Calculated properties

We ran HSE06@PBE on InGa2Al2Sb5 (space group Imm2) and found that its theoretical E_gap is 0.74 eV.
We ran DFT-PBE on Cd2As3I (space group C2/c) (+3% (001) biaxial strain) and found that its theoretical E_gap is 0.65 eV.
We ran GW (G0W0 from PBE) on α-SnSe (space group Pnma) (+2.4% biaxial (100) strain at constant perpendicular cell length) and found that its theoretical E_gap is 1.03 eV. Experimentally, unstrained SnSe (Pnma) has a band gap of 0.9 eV (indirect).
When hexagonal CsCdBr3 is calculated with GLLB-SC, the theoretical E_gap is 5.09 eV. In the lab, it shows an optical gap of 4.1 eV (experimental value quoted from earlier work).